First-principles data

formula, space group, case, functional, volume [Å³ per atom], experiment
Ba2Zr3VF20, "P1, No. 1", -, r2SCAN meta-GGA, 15, -
Ca4HfTiO8, Pnnm, -, HSE06 hybrid DFT, 13, -
Zr3AsTe3, "P63/m, No. 176", -, DFT (PBEsol), 28, -
K2Nb3Se6, "Amm2, No. 38", -, r2SCAN meta-GGA, 25, -
Cd11In(CN2)12, "C2/m, No. 12", -, B3LYP, 14, -
Bi2InO6, "P321, No. 150", -, r²SCAN+rVV10, 14, -
Sc2Mo3Si4, Pnma, -, r2SCAN meta-GGA, 16, -
Cd2Sn2Sb3P, "C2, No. 5", -, r²SCAN+rVV10, 32, -
ZrCuSi, "Pnma, No. 62", -, r2SCAN meta-GGA, 15, -
Sc4TiN5, "R-3m, No. 166", -, r²SCAN+rVV10, 11, -
V3Te2, "I4/mmm, No. 139", -, r2SCAN meta-GGA, 21, -
NaAg11V12F72, "C2/m, No. 12", -, r2SCAN meta-GGA, 15, -
Pd9GaSn2, I4mm, -, MS2, 15, -
MgPdZn, "Cmcm, No. 63", -, r2SCAN meta-GGA, 16, -
La5Si3O13, "P63/m, No. 176", -, r2SCAN meta-GGA, 14, -
MgCd2O3, "Cmc21, No. 36", -, r2SCAN meta-GGA, 15, -
Ta3Se4, "R-3, No. 148", -, r²SCAN+rVV10, 23, -
Hf2Se3, "Cc, No. 9", -, r2SCAN meta-GGA, 23, -
Ta7S12, "P-31m, No. 162", -, r²SCAN+rVV10, 18, -
YBi23Ge2O40, "P1, No. 1", -, r²SCANh, 16, -
Ca7Ag16GaTe16, "P-3m1, No. 164", -, HSEsol, 26, -
YCu, "Pm-3m, No. 221", -, r²SCAN+rVV10, 20, -
AuZr7O16, "P1, No. 1", -, r2SCAN meta-GGA, 11, -
Ti3NbC4, "Cmmm, No. 65", NSP calculation, r2SCAN meta-GGA, 10, -
Pt2Au3, "R-3m, No. 166", -, r²SCAN+rVV10, 16, -
ScTe2S, "Cmcm, No. 63", -, r²SCAN+D4, 25, -
Ta2NbTeI7, "Cm, No. 8", -, HSE06+D3, 30, -
pyrochlore lanthanum zirconate, -, -, r2SCAN meta-GGA, 14, volume = 14.26 Å³/atom (diffraction)
ScAlO3 perovskite, Pnma, -, r2SCAN meta-GGA, 9, "volume = 9.30 Å³/atom (293 K, diffraction)"
Bi4InSe7, "P3m1, No. 156", -, r²SCAN+rVV10, 29, -
rhombohedral antimony telluride, "R-3m, No. 166", -, r²SCAN+rVV10, 33, "volume = 31.97 Å³/atom (302 K, diffraction)"
MnNi5, "Cmmm, No. 65", -, r2SCAN meta-GGA, 11, -